Calculated properties

With PBE0, we obtain for rutile titanium(IV) oxide a calculated width of the largest electronic gap close to E_F of 4.056 eV and a calculated energy gap between occupied and unoccupied states of 4.056 eV. As measured, it has a band gap of 3.0 eV (rutile). Calculations on a sheet of Ni2SbTe2 (P63/mmc) (1 layer) with DFT (LDA) yield an E_vac − E_F of 4.8 eV. With DFT-r2SCAN, we obtain for the (112̄0) TaVC₂ surface (R3̄m) (4.6 Å slab) (remark: doubtful: it includes the strain energy of another functional's geometry) an E_surf of 3.5 J m-2. With DFT-PBE, we obtain for a neutral Cd vacancy in MgCdGe2As4 (I-4) (32-atom cell, from the pure elements) (remark: doubtful) an E_f of 2.2 eV. Calculations on AgScP₂S₆ (P3̄1c) with DFT (LDA) yield a formation energy per atom of -0.8 eV/atom. With CHGNet 0.3.0 (machine-learned potential), we obtain for Cd2Hg2S3Se (P3m1) a volume per atom of 27 Å³/atom. Calculations on nitrogen replacing selenium in In₄SeS₃ (Pm) (1/4 substitution) with r2SCAN+D3(BJ)-ATM yield a substitution energy of 3.1 eV. Calculations on a neutral oxygen interstitial in ruthenium diboride (Pmmn) (24-atom host supercell) with WC yield a density of electronic states g(E) within roughly 0.4 eV on either side of the Fermi level of 0.259 states/eV per atom. With PET-OMAD-S+D3(BJ) (machine-learned potential), we obtain for PtSn₂S₂Se₄ (Cm) (remark: without LO-TO splitting) a highest-frequency Γ mode without LO–TO splitting of 293 cm⁻¹. With PET-MAD-S 1.6 (machine-learned potential), we obtain for the (110) Al₂CuTi surface (P4/mmm) (6.0 Å slab) an E_surf of 1.6 J m-2. Calculations on the (100) surface of CeMn2Ge2 (I4/mmm) (7.9 Å film) with PET-OMat-S (machine-learned potential) yield an E_surf of 1.5 J m-2. With optB86b-vdW, we obtain for a sheet of alpha-SnSe (Pnma) (1 layer) (remark: doubtful: the k-points may have missed a band edge, or a crossing of bands) an electron affinity of 3.5 eV. In experiments on SnSe (orthorhombic (GeS-type, Pnma)), the electron affinity is 4.03 eV ((100) face, photoemission plus optical absorption). Calculations on η-Hf₃N₂ (R3̄m) with DFT-PBEsol yield a calculated bandgap of 0.0 eV. Calculations on the (101̄0) FeTiS₂ surface (P3̄m1) (8.7 Å slab) with vdW-DF2 (remark: doubtful) yield a density of electronic states g(E) within roughly 0.2 eV on either side of the Fermi level of 0.791 states/eV per atom, a spin polarisation in the vicinity of the Fermi level of -61.05 % and a maximum site-projected spin moment of 2.688 Bohr magnetons. Calculations on Bi substituting for Mo (next to 6 Se) in Mo2Se3Te (P3m1) (1 in 8) with DFT (LDA) (remark: doubtful) yield a total spin moment m_s of the cell of 0.231 Bohr magnetons and a maximum site-projected spin moment of 0.050 Bohr magnetons. Calculations on an ultrathin sheet of ScGeBiTe₄ (R3m) (1 ML) with r2SCAN+rVV10 yield a formation energy per atom of -0.5 eV/atom. Calculations on Sn₈ZnNi (C222) with PET-OMat-S (machine-learned potential) yield a min. optical phonon freq. at Γ (imag. as negative) of 38.78 cm⁻¹. With DFT-PBEsol, we obtain for Ho₃YN₄ (Pm3̄m) a ρ_calc of 9.495 g/cc, an average nearest-neighbor distance of 2.409 Å, a lattice parameter a of 4.819 Å, an average nearest-neighbor distance around Ho (CN = 6) of 2.409 Å and an average nearest-neighbor distance around Y (CN = 6) of 2.409 Å. Calculations on Sn₂SiGeS₄Se₄ (C2) with GLLB-SC yield a CBM effective mass of 0.35 m0. Calculations on AlTaHfC (P3̄m1) with DFT (LDA) yield a density of electronic states g(E) within roughly 0.4 eV on either side of the Fermi level of 0.331 states/eV per atom. Calculations on Al₂AgCo (P4/mmm) (-3% biaxial strain in the (001) plane, indexed on the ordered cell) with DFT-PBEsol yield a density of electronic states g(E) within roughly 0.4 eV on either side of the Fermi level of 0.405 states/eV per atom, a spin polarisation in the vicinity of the Fermi level of 9.39 % and a maximum site-projected spin moment of 0.372 Bohr magnetons. Calculations on aluminum replacing silicon (next to 3 Si and 1 Sn) in Si₃Ge₂Sn (P3m1) (1/12 substitution) with DFT-PBEsol (remark: doubtful) yield a substitution energy of 0.0 eV. Calculations on the (100) surface of ZrTiO4 (P21) (14.5 Å film) with MACE-MPA-0 (machine-learned potential) yield an E_surf of 1.0 J m-2. With DFT-PBEsol, we obtain for Sb substituting for W (next to 6 Se) in a sheet of W4Se7S (8.33% Sb) (remark: doubtful) an E_vac − E_F of 4.8 eV. With SevenNet-l3i5 (machine-learned potential), we obtain for IrWO₄ (Cmmm) a G_Hill of 78.29 GPa and an isotropic Young's modulus in the Voigt–Reuss–Hill (VRH) scheme of 208.3 GPa. With PBE+D3(BJ), we obtain for the (010) Sb₄SeTe₅ surface (C2/m) (8.5 Å slab) a valence band maximum below the vacuum level of 4.5 eV. Calculations on the (010) ReW₃ surface (Immm) (4.4 Å slab) with DFT (LDA) yield a density of electronic states g(E) within roughly 0.2 eV on either side of the Fermi level of 0.866 states/eV per atom. With DFT-PBE, we obtain for the (110) alpha′-FeCo surface (4.0 Å slab) a magnetic moment of 2.3 μB/atom. Calculations on yttrium replacing zirconium in monoclinic zirconium(IV) oxide (P2₁/c) (1/8 substitution) with DFT-PBE yield a calculated width of the largest electronic gap close to E_F of 3.808 eV and a calculated energy gap between occupied and unoccupied states of 0.000 eV. In experiments on undoped ZrO2 (monoclinic, P21/c), the band gap is 5.83 eV (direct). Calculations on the (010) In₅P₂AsSb₂ surface (Cm) (4.4 Å slab) with DFT-PBEsol yield an E_surf of 0.4 J m-2. Calculations on the (100) surface of TaNi3 (Pmmn) (8.5 Å film) with DFT-PBE yield an E_vac − E_F of 4.8 eV. With DFT-PBEsol, we obtain for the (110) surface of zinc-blende CuCl (F-43m) (16.9 Å film) a valence band maximum below the vacuum level of 5.4 eV.